[r2SCAN meta-GGA] monoclinic aluminum niobate [C2/m], -1.6% uniaxial strain along [010]: volume = 11.7 Å³ per atom
[r2SCAN meta-GGA] Mg4ScAg5 [P4/mmm]: volume = 18.4 Å³ per atom
[r2SCAN meta-GGA] Ge7Si4C3 [R3m], +1.6% biaxial strain in the (0001) plane: volume = 17.7 Å³ per atom
[DFT (PBEsol)] lead tin mercury telluride Pb2SnHgTe4 [R-3m]: volume = 31.2 Å³ per atom
[DFT (PBEsol)] Ti-Pt-Al compound Ti4PtAl5 [P4/mmm]: volume = 15.5 Å³ per atom
[DFT (PBEsol)] ordered Ba2NBr0.5I0.5 [R-3m]: volume = 29.3 Å³ per atom
[DFT (PBEsol)] Pd-Tl compound Pd7Tl [Fm-3m]: volume = 15.3 Å³ per atom
[DFT (PBEsol)] OPrSe2V [C2/m]: volume = 17.8 Å³ per atom
[MACE-MPA-0 (machine-learned potential)] zirconium niobium germanide ZrNbGe [P4/nmm]: volume = 18.8 Å³ per atom
[rev-vdW-DF2] tantalum tin platinum sulfide TaSn2PtS8 [P3m1]: volume = 21.0 Å³ per atom
[SevenNet-0 (machine-learned potential)] Co-Pt-Ru-Al compound CoPtRu2Al4 [P4mm]: volume = 13.3 Å³ per atom
[r2SCAN meta-GGA] barium chromium oxide BaCr2O4 [Imma] (remark: not the ground state): volume = 13.3 Å³ per atom [measured: BaCr2O4 (Pmmn): volume 13.37 Å³/atom (diffraction)]
[MACE-MPA-0 (machine-learned potential)] scandium yttrium oxide ScYO3 [R-3]: volume = 14.7 Å³ per atom
[PET-OMat-S (machine-learned potential)] Mg2Ir2Ga3 [C2/m], +2.4% biaxial strain in the (001) plane: volume = 17.8 Å³ per atom
[SevenNet-l3i5 (machine-learned potential)] Fe-Pb-Al compound Fe5PbAl4 [P4/mmm]: volume = 13.2 Å³ per atom
[DFT (PBEsol)] FeAl [Pm-3m], -1% uniaxial strain along [110]: volume = 11.5 Å³ per atom [measured: unstrained FeAl (Pm-3m): volume 12.32 Å³/atom (diffraction)]
[DFT (PBEsol)] Sc3Rh2Ag3 [P-62m]: volume = 17.7 Å³ per atom
[DFT-LDA] Na-Cd-Sn compound Na6CdSn2 [C2/m], at 4 GPa: volume = 22.7 Å³ per atom
[r²SCAN+rVV10] tantalum ditelluride (TaTe2) [Pa-3]: volume = 26.6 Å³ per atom [measured: TaTe2 (C2/m): volume 26.32 Å³/atom (diffraction)]
[DFT (PBEsol)] As5Bi3Te6 [Pm]: volume = 28.2 Å³ per atom
[r²SCAN+rVV10] Mn2SeTe [P3m1] (remark: not the ground state): volume = 28.6 Å³ per atom
[r2SCAN meta-GGA] Ta-W-Al compound Ta3WAl12 [Immm], +2% biaxial strain in the (001) plane: volume = 15.9 Å³ per atom
[PET-MAD-S 1.6 (machine-learned potential)] Pb5SSe4 [C2/m], +2% biaxial strain in the (001) plane: volume = 29.6 Å³ per atom
[r²SCAN+D3(BJ)-ATM] B2OTi3 [C2/c]: volume = 10.7 Å³ per atom
[r2SCAN meta-GGA] YAg2Ga2 [I4/mmm], at 2.5 GPa: volume = 19.0 Å³ per atom
[PET-OMat-S (machine-learned potential)] manganese tantalum selenide MnTa2Se4 [C2/m]: volume = 20.1 Å³ per atom
[DFT (PBEsol)] ordered Cs0.5Na0.5O [C2/c]: volume = 20.2 Å³ per atom
[HSE06 hybrid DFT] ordered In0.2Ga0.8P0.6Sb0.4 [Imm2], +0.8% uniaxial strain along [001]: volume = 24.6 Å³ per atom
[r2SCAN meta-GGA] AsF6Ir [R-3]: volume = 13.1 Å³ per atom
[DFT-LDA] montroydite (HgO) [Pnma], -1.6% biaxial strain in the (010) plane (remark: doubtful: it relaxed to a cell whose proportions differ from the given one's by over 8%): volume = 14.0 Å³ per atom [measured: unstrained HgO (Pnma): volume 16.07 Å³/atom (diffraction)]
[MACE-MPA-0 (machine-learned potential)] yttrium scandium gallium oxide Y5ScGa2O2 [Amm2]: volume = 20.5 Å³ per atom
[r²SCAN+D3(BJ)] C14H18Au2Cl4N2 [C2/m]: volume = 11.0 Å³ per atom [measured: volume 11.88 Å³/atom (298 K, diffraction)]